{"compound": "CdMg3ZnO5", "space_group": "Cm", "method": "DFT-PBE", "energy of formation [eV per atom]": -2.03}
{"compound": "TiSSe", "space_group": "R3m", "method": "PBE+D3(BJ)", "energy of formation [eV per atom]": -1.14}
{"compound": "HfZrN2", "space_group": "C2/m", "method": "DFT-PBE", "energy of formation [eV per atom]": -1.70}
{"compound": "Sn4S7Se", "space_group": "Cm", "method": "PBE+D3(BJ)", "energy of formation [eV per atom]": -0.51}
{"compound": "Zn2Cd4Se3Te3", "space_group": "Cm", "method": "DFT-PBEsol", "energy of formation [eV per atom]": -0.47}
{"compound": "Sn2GeSiO8", "space_group": "P2/m", "method": "DFT-PBEsol", "energy of formation [eV per atom]": -1.92}
{"compound": "GaNbS2Se2", "space_group": "Pm", "system": "two-dimensional (2D) nanosheet, 1 monolayer", "method": "DFT (r2SCAN)", "remark": "doubtful: it includes the strain energy of another functional's geometry", "energy of formation [eV per atom]": -0.70}
{"compound": "MgCdHgTe3", "space_group": "C222", "method": "PBE+D3", "energy of formation [eV per atom]": -0.43}
{"compound": "In2AlP2As", "space_group": "Imm2", "method": "DFT-PBE", "energy of formation [eV per atom]": -0.36}
{"compound": "molybdomenite (lead selenite)", "system": "two-dimensional (2D) nanosheet, 1 monolayer", "method": "DFT (LDA)", "energy of formation [eV per atom]": -0.88}
{"compound": "marcasite-type ruthenium ditelluride", "space_group": "Pnnm", "method": "rev-vdW-DF2", "remark": "doubtful: it includes the strain energy of another functional's geometry", "energy of formation [eV per atom]": -0.29, "experiment": "RuTe2 (pyrite type, Pa-3): formation enthalpy -179 kJ/mol (298 K)"}
{"compound": "ditungsten boride", "space_group": "I4/mcm", "method": "DFT (r2SCAN)", "energy of formation [eV per atom]": -0.27, "experiment": "formation enthalpy -66.9 kJ/mol (tetragonal, 298 K)"}
{"compound": "M'-yttrium tantalate", "method": "DFT-PBE", "remark": "doubtful: it includes the strain energy of another functional's geometry", "energy of formation [eV per atom]": -3.32, "experiment": "formation enthalpy -2067 kJ/mol (M' monoclinic, powder, 298 K, oxide melt solution calorimetry with literature oxide enthalpies)"}
{"compound": "Ge3Si3N8", "space_group": "Imm2", "method": "DFT-PBE", "remark": "doubtful", "energy of formation [eV per atom]": -0.36}
{"compound": "TiPt3Si3Ge", "space_group": "Pm", "method": "PET-OMAD-S (machine-learned potential)", "energy of formation [eV per atom]": -0.62}
{"compound": "Sc2NbVAl4Sb4", "space_group": "C222", "method": "DFT (LDA)", "remark": "doubtful: it includes the strain energy of another functional's geometry", "energy of formation [eV per atom]": -0.29}
{"compound": "Li2In2Ta3NbN8", "space_group": "C222", "method": "SevenNet-0 (machine-learned potential)", "energy of formation [eV per atom]": -0.65}
{"compound": "indium oxide", "space_group": "C2/m", "method": "DFT-PBE", "energy of formation [eV per atom]": -1.50, "experiment": "In2O3 (bixbyite, Ia-3): formation enthalpy -926 kJ/mol"}
{"compound": "Ba6SiGeO10", "space_group": "I-42m", "method": "MACE-MPA-0 (machine-learned potential)", "energy of formation [eV per atom]": -2.80}
{"compound": "In2Ga2SSe3", "space_group": "P3m1", "method": "MACE-MPA-0+D3(BJ) (machine-learned potential)", "energy of formation [eV per atom]": -0.55}
{"compound": "B27 titanium monosilicide", "method": "DFT-PBE", "energy of formation [eV per atom]": -0.77, "experiment": "formation enthalpy -145 kJ/mol (direct reaction calorimetry)"}
{"compound": "SnGe2S4O2", "space_group": "P1", "method": "MACE-MPA-0+D3(BJ) (machine-learned potential)", "energy of formation [eV per atom]": -0.76}
{"compound": "α-germanium selenide", "space_group": "Pnma", "method": "DFT (r2SCAN)", "remark": "doubtful: it includes the strain energy of another functional's geometry", "energy of formation [eV per atom]": -0.19, "experiment": "formation enthalpy -50.3 kJ/mol (298.15 K)"}
{"compound": "LaNi2Si", "space_group": "R-3m", "method": "SevenNet-0 (machine-learned potential)", "energy of formation [eV per atom]": -0.67}
{"compound": "t-hafnium oxide", "method": "DFT-PBE", "energy of formation [eV per atom]": -3.58, "experiment": "HfO2 (phase not stated): formation enthalpy -1120 kJ/mol (298 K)"}
{"compound": "TiCrN2", "space_group": "P4/mmm", "method": "PET-OMat-S (machine-learned potential)", "energy of formation [eV per atom]": -1.10}
{"compound": "TiTaO4", "space_group": "Cmmm", "method": "SevenNet-l3i5 (machine-learned potential)", "energy of formation [eV per atom]": -2.85}
{"compound": "Ti2HfCN2", "space_group": "P3m1", "method": "MACE-MPA-0 (machine-learned potential)", "energy of formation [eV per atom]": -1.51}
{"compound": "TaWGeSi3", "space_group": "Amm2", "method": "optB86b-vdW", "remark": "doubtful: it includes the strain energy of another functional's geometry", "energy of formation [eV per atom]": -0.26}
{"compound": "NiCuIn", "space_group": "P3m1", "method": "DFT (LDA)", "energy of formation [eV per atom]": -0.06}
{"compound": "Mg3CdPb2O8", "space_group": "R-3m", "method": "PBE+D3(BJ)", "remark": "doubtful: it includes the strain energy of another functional's geometry", "energy of formation [eV per atom]": -1.65}
{"compound": "Hf3TiSe8", "space_group": "C2/m", "system": "sheet, 1 layer", "method": "PET-MAD-S 1.6+D3(BJ) (machine-learned potential)", "energy of formation [eV per atom]": -1.39}